Simulation summary

HISS predicts that CuZnS2O8 [C2/m] (+0.75% biaxial strain in the (001) plane) has a maximum spin magnetic moment on a single atom of 0.848 μB. HSE06 predicts that sodium manganese dioxide (NaMnO2) [#13] (uniaxially strained by +0.75% along [001]) has a maximum spin magnetic moment on a single atom of 3.716 μB. As measured, unstrained NaMnO2 (C2/m) has an ordered moment of 2.92 μB (for Mn).